Calculated properties

crystal & space group & measured & method & remark & heat of formation [eV atom⁻¹] \\
\hline
orthorhombic WZrTi2Si8 & Amm2 & - & DFT-r2SCAN & - & -0.39 \\
Sn3Si4C5Ge2 & Cm & - & DFT-PBE & doubtful: it includes the strain energy of another functional's geometry & 0.40 \\
tetragonal Al2PN & P-4m2 & - & DFT-r2SCAN & - & -0.87 \\
monoclinic In5AlAs6 & Cm & - & MACE-MPA-0 (machine-learned potential) & - & -0.27 \\
cubic antiperovskite Ca3GeO & - & - & DFT-r2SCAN & - & -1.75 \\
alpha-Si3N4 & P31c & formation enthalpy -828.7 kJ/mol (powder, 298.15 K, fluorine combustion calorimetry) & DFT-PBE & doubtful: it includes the strain energy of another functional's geometry & -1.09 \\
Sn2Ge2SeTe3 & Cm & - & DFT-PBE & - & -0.21 \\
rhombohedral CdZrH6 & R-3m & - & SevenNet-l3i5 (machine-learned potential) & - & 0.08 \\
monoclinic TiTaNbN3 & C2/m & - & rSCAN & doubtful: it includes the strain energy of another functional's geometry & -1.38 \\
trigonal Li6Mg5Al & P3m1 & - & DFT-PBE & - & -0.07 \\
trigonal PtP2 & P-3m1 & - & PET-MAD-S 1.6 (machine-learned potential) & doubtful: it includes the strain energy of another functional's geometry & -0.18 \\
orthorhombic CsInBrF2 & Imm2 & - & PBEsol+D3(BJ) & doubtful: it includes the strain energy of another functional's geometry & -2.24 \\
vacancy-ordered double perovskite Cs2HfI6 & - & - & DFT-r2SCAN & - & -1.62 \\
orthorhombic ordered Ba0.5Ca0.5TiO3 & Pmm2 & - & DFT-PBE & doubtful: it includes the strain energy of another functional's geometry & -3.08 \\
W2TeS6O3 & Cmmm & - & DFT-r2SCAN & doubtful: it includes the strain energy of another functional's geometry & -0.46 \\
Pb2TiSnO6 & P4mm & - & vdW-DF-cx & doubtful: it includes the strain energy of another functional's geometry & -2.10 \\
tetragonal Hg6S5Se & P-4m2 & - & revTPSS & doubtful: it includes the strain energy of another functional's geometry & -0.08 \\
YNbO4 & I-4m2 & - & DFT-PBE & doubtful: it includes the strain energy of another functional's geometry & -3.10 \\
tetragonal Ag5FBr4 & I4/mmm & - & rev-vdW-DF2 & doubtful: it includes the strain energy of another functional's geometry & -0.54 \\
Ta3NbN4O4 & Cm & - & DFT-PBE & doubtful: it includes the strain energy of another functional's geometry & -1.87 \\
tetragonal Sc2O2Se & I4/mmm & - & WC & doubtful: it includes the strain energy of another functional's geometry & -3.07 \\
orthorhombic ordered Ba0.5Sr0.5TiO3 & Amm2 & - & DFT-PBE & doubtful: it includes the strain energy of another functional's geometry & -3.08 \\
monoclinic NbMoTe4 & Cm & - & rev-vdW-DF2 & - & -0.35 \\
NbN & P-62m & NbN (phase not stated): formation enthalpy -235.9 kJ/mol (298 K) & DFT-PBE & - & -1.18 \\